Calculated properties

zinc-blende InSb in #216; DFT-r2SCAN; Vickers hardness (empirical estimate) 3.309 GPa; longitudinal speed of sound in a polycrystal 3.582 km/s; transverse speed of sound in a polycrystal 1.982 km/s; elastic Debye temperature 200.6 K; vs experiment: Knoop hardness = 2.2 GPa (sphalerite, 25 g load), longitudinal speed of sound = 3.59 km/s (293 K), transverse speed of sound = 1.91 km/s (293 K), Debye temperature = 202 K
zinc-blende GaSb in #216; PET-OMAD-S (machine-learned potential); Vickers hardness (empirical estimate) 3.937 GPa; longitudinal speed of sound in a polycrystal 3.852 km/s; transverse speed of sound in a polycrystal 2.162 km/s; elastic Debye temperature 234.5 K; vs experiment: Knoop hardness = 4.48 GPa (sphalerite, varies by 0.27 GPa with indenter orientation), longitudinal speed of sound = 4.3 km/s, transverse speed of sound = 2.52 km/s, Debye temperature = 266 K
diamond-cubic Ge; DFT (LDA); Vickers hardness (empirical estimate) 7.317 GPa; longitudinal speed of sound in a polycrystal 5.051 km/s; transverse speed of sound in a polycrystal 3.015 km/s; elastic Debye temperature 351.3 K; vs experiment: microindentation hardness = 7.644 GPa, longitudinal speed of sound = 5.41 km/s, transverse speed of sound = 3.207 km/s (cubic, 0 K), Debye temperature = 370 K (diamond)
zinc-blende GaP in F-43m; PET-MAD-S 1.6 (machine-learned potential); Vickers hardness (empirical estimate) 7.505 GPa; longitudinal speed of sound in a polycrystal 5.909 km/s; transverse speed of sound in a polycrystal 3.467 km/s; elastic Debye temperature 420.0 K; vs experiment: Knoop hardness = 9.5 GPa, longitudinal speed of sound = 6.32 km/s (298 K), transverse speed of sound = 3.75 km/s, Debye temperature = 445 K (zincblende)